First-principles data

BaNiSi2 (R3m) by DFT (PBEsol) → V/N 20.2 Å3/atom
rock-salt CaO (Fm-3m) by HSE06+BSE → ground-state direct-exciton binding energy 0.507 eV, photon energy of the first optically allowed exciton resonance 5.123 eV, refractive index at 589 nm including excitonic effects 2.057 [lab value: refractive index 1.8396 (cubic, single crystal, at 589 nm, 298 K)]
Ga1 Nb1 O4 (I-4m2) by hybrid DFT (HSE06) → calculated VBM–CBM gap 3.24 eV
S1 Sn1 Y2 (R-3m), at the lattice parameters of Y2GeS by HSEsol → calculated VBM–CBM gap 0.00 eV
Li2 Se2 Sr1 (P-3m1) by DD-PBE0 → calculated VBM–CBM gap 4.21 eV
Al1 Co2 Si2 (P-3m1), -0.75% equibiaxial strain in (10-10) by DFT (PBEsol) → calculated VBM–CBM gap 0.00 eV
RuAl (P213), on the lattice of PtAl by HISS → density of states within about 0.2 eV of the Fermi energy 0.528 states/eV per atom
Mg3 Pd2 Pt1 (P4/mmm) by DFT (r2SCAN) → phonon-limited in-plane resistivity ρab at 300 K 3.474 μΩ-cm, c-axis resistivity due to electron-phonon scattering at 300 K 2.466 μΩ-cm, electron-phonon mass enhancement parameter λ 0.123, average distance an electron travels between collisions at 300 K 44.41 nm
Cu1 Mn1 P4 (P2/m) by DFT (PBEsol) → calculated VBM–CBM gap 0.00 eV
Hf2CuAl (Amm2) by DFT (PBEsol) → VRH Poisson's ratio 0.285, longitudinal wave speed cL in a polycrystal 4.473 km/s, polycrystalline shear wave velocity 2.454 km/s, Debye temperature from elastic constants 313.0 K
Ge1 Si7 Sn2 (Imm2) by DFT (PBEsol) → V/N 22.8 Å3/atom
Br4 Cd1 H4 Hg3 (P1) by DFT (r2SCAN) → E_f -0.43 eV per atom
Sn2TaSb3O12 (P1) by MACE-MPA-0 (machine-learned potential) → B0 90 GPa
L12 Ti3Al (Pm-3m) by DFT (r2SCAN) → B0 118 GPa [lab value: Ti3Al (P63/mmc): bulk modulus 113 GPa]
Ag2 Fe1 S4 V1 (Amm2) by hybrid DFT (HSE06) (remark: not the ground state) → highest spin moment of any atom 3.549 μB
VSnS2Se2 (P-3m1) by PET-OMat-S (machine-learned potential) (remark: doubtful: it includes the strain energy of another functional's geometry) → E_f -0.49 eV per atom
Ca1 Cu2 Sr3 (P4/mmm) by DFT (r2SCAN) → intrinsic resistivity at 300 K 27.0 μΩ-cm
cubic spinel CdIn2O4, -1% equibiaxial strain in (110) by DFT (PBEsol) (remark: doubtful) → mean electronic dielectric constant ε∞ 5.022, n_avg (long-wavelength limit, mean over directions) 2.241
Ga1 Nb5 (P2/m), +1.5% [100] uniaxial strain by DFT (PBEsol) (remark: doubtful: it relaxed to a cell whose proportions differ from the given one's by over 8%; without LO-TO splitting) → maximum zone-center phonon frequency (no LO-TO splitting) 238 cm-1
Ba2 Lu1 O6 V1 (Fm-3m) by hybrid DFT (HSE06) (remark: doubtful) → hole effective mass (harmonic mean over directions) 1.958 m₀
Ag1 Ni2 S4 V1 (P-42m), -1.2% [110] uniaxial strain by hybrid DFT (HSE06) → highest spin moment of any atom 0.963 μB, energy difference ΔE with respect to the unstrained lattice 0.380 meV per atom, uniaxial stress σ (positive in tension) -0.452 GPa
Ag1 In2 Li1 Se4 (I-4), at the lattice parameters of NaLiIn2Se4 by DFT (PBEsol) (remark: without LO-TO splitting) → maximum zone-center phonon frequency (no LO-TO splitting) 265 cm-1
Al1 As3 Ga3 P1 (Pmm2) by GFN1-xTB (tight binding) → V/N 23.1 Å3/atom
Al1 N2 Y1 (P3m1) by PBEsol on HSE06 bands+SOC → one-third of the trace of the electron mobility tensor at 300 K 377.2 cm2/V·s, in-plane (basal) electron mobility at 300 K 415.0 cm2/V·s, electron mobility (∥ c, 300 K) 301.5 cm2/V·s, electron mobility along the stress direction at 300 K 415.0 cm2/V·s, average electron mobility perpendicular to the stress at 300 K 358.3 cm2/V·s